Computed values

2H-CdI$_{2}$, 2D sheet, layer count 4 by PBE+D3(BJ) => calculated band gap 2.3 eV; vs experiment: CdI2 (P-3m1): band gap = 3.48 eV (an indirect gap, at 77 K, by optical absorption, on a single crystal)
orthorhombic TiPdSi$_{2}$(110) surface in Pmc2$_{1}$, thickness t = 8.8 Å by PBEsol => average DOS within approximately ±0.2 eV of the Fermi level 0.558 states/eV per atom
GaInO3 in R32 by HSE06@PBE => calculated band gap 3.2 eV; vs experiment: GaInO3 (β-Ga2O3 type, C2/m): band gap = 3.3 eV (approximate)
tetragonal TiPdZn$_{2}$ in P4/mmm, substitutional In on the Zn site (InZn), 25% In doping by PBE => average DOS within approximately ±0.4 eV of the Fermi level 0.733 states/eV per atom
monoclinic NbHfSe$_{2}$Te$_{2}$ in P2/m, 2D sheet, 1-layer-thick film by LDA => average DOS within approximately ±0.2 eV of the Fermi level 0.547 states/eV per atom
VOCl in Pmmn, sheet, 2 layers by PBE+D3(BJ) => electron work function 5.2 eV
hexagonal ordered Ta$_{0.5}$Nb$_{0.5}$C(11-20) surface in P-6m2, thickness t = 7.4 Å by revPBE (remark: doubtful: it includes the strain energy of another functional's geometry) => surface energy per unit area 2.1 J/m2
rhombohedral ordered In$_{0.4}$Al$_{0.6}$P$_{0.6}$As$_{0.4}$(11-20) surface in R3m, thickness t = 8.1 Å by HSEsol => calculated band gap 1.9 eV
monoclinic Cs$_{2}$TiPS in P2/m, substitutional Se on the P site (SeP), 1 of 5 replaced by PBE => average DOS within approximately ±0.4 eV of the Fermi level 0.684 states/eV per atom, largest single-site spin moment (m$_{max}$) 1.111 Bohr magnetons
InAl3AsBi3 in Cm, (010) surface, 6.6 Å film by r2SCAN+rVV10 (remark: doubtful) => electron work function 4.8 eV
rhombohedral AlGaS$_{3}$ in R3c by PBE => calculated band gap 1.8 eV
orthorhombic ordered PdGe$_{0.5}$Si$_{0.5}$ in Pmc2$_{1}$ by PET-OMat-S (machine-learned potential) (remark: without LO-TO splitting) => highest optical phonon frequency at Γ 326 cm^-1
hexagonal NbWS$_{4}$ in P-6m2, neutral S vacancy (VS) (next to 3 Nb), 24 atoms per supercell, pure elements as reference by optB86b-vdW (remark: doubtful: it includes the strain energy of another functional's geometry) => defect formation energy 2.8 eV
tetragonal ordered CdS$_{0.4}$Se$_{0.4}$Te$_{0.2}$ in I-4m2 by PBE => effective mass of electrons 0.08 m_e
tetragonal MgZn$_{2}$Te$_{3}$ in P-4m2, neutral Zn vacancy (VZn) (site 2 of 2), 24 atoms per supercell, pure elements as reference by LDA (remark: doubtful: it includes the strain energy of another functional's geometry) => defect formation energy 2.5 eV
tetragonal NaMnSb in P4/nmm, neutral Sb on the Na site (SbNa), supercell size: 24 atoms by PW91 => calculated energy gap between occupied and unoccupied states 0.000 eV
orthorhombic BaS$_{2}$(001) surface in Cmcm, thickness t = 15.0 Å by PBEsol => CBM depth below vacuum 3.0 eV
orthorhombic Zr$_{4}$Al$_{3}$ in Cmmm, neutral Al on the Zr site (AlZr) (8-fold site), supercell size: 28 atoms by PBE => average DOS within approximately ±0.4 eV of the Fermi level 0.614 states/eV per atom
rhombohedral ScAl$_{2}$BiO$_{6}$ in R3 by PBEsol => transverse acoustic velocity v$_{T}$ in polycrystalline form 3.859 km/s, Debye temperature (elastic) 585.5 K
rhombohedral Pt$_{3}$TeSe$_{5}$ in R3 by LDA (remark: doubtful: it includes the strain energy of another functional's geometry) => energy of mixing ΔE$_{mix}$ (reference states: PtSe$_{2}$ and PtTe$_{2}$, both in space group P-3m1) 13.37 meV atom⁻¹
cubic ThB$_{6}$(311) surface in Pm-3m, thickness t = 3.7 Å by r2SCAN => electron work function 3.9 eV; vs experiment: ThB6 (Pm-3m): work function = 2.92 eV (Richardson plot, thermionic emission)
C14 Mg2Y in P63/mmc, neutral Y-on-Mg antisite (site 2 of 2), 36-atom cell by PBE => average DOS within approximately ±0.4 eV of the Fermi level 1.053 states/eV per atom
PbF2 in P212121, (001) surface, 16.1 Å film by HSEsol => CBM depth below vacuum 2.1 eV
orthorhombic RuNiSi$_{2}$(010) surface in Pmn2$_{1}$, thickness t = 5.5 Å by LDA => electron work function 5.0 eV
HfMoCN in P3m1 by PBEsol => mean atomic volume 11 A^3/atom
monoclinic ordered W$_{0.5}$Mo$_{0.5}$Te$_{2}$ in Pm by PBE+D3(BJ) => mean atomic volume 24 A^3/atom
hexagonal Mg$_{2}$PCl(11-20) surface in P-6m2, thickness t = 13.4 Å by PBE => CBM depth below vacuum 3.4 eV
SrPb in Cmcm by PET-MAD-S 1.6 (machine-learned potential) => E$_{f}$ -0.7 eV/atom
rhombohedral ordered Hf$_{0.2}$Zr$_{0.8}$N in R-3m, substitutional Sn on the Zr site (SnZr) (site 1 of 2), 25% Sn doping by PBE => average DOS within approximately ±0.4 eV of the Fermi level 0.213 states/eV per atom
triclinic ordered Si$_{0.5}$Ge$_{0.5}$ in P1 by MACE-MPA-0 (machine-learned potential) => E$_{f}$ 0.2 eV/atom
monoclinic Hf$_{3}$Zr$_{2}$TiN$_{6}$(100) surface in C2/m, thickness t = 9.5 Å by PBEsol => electron work function 3.2 eV
monoclinic La$_{2}$ScInO$_{6}$ in P2$_{1}$/c by MACE-MPA-0 (machine-learned potential) => mean atomic volume 14 A^3/atom